DFT results

Within revTPSS, D024 TiPd₃ (#194) is found to have a V/N of 14.5 A^3/atom. Experimentally, TiPd3 (Pm-3m) has a volume of 13.94 Å³/atom (diffraction).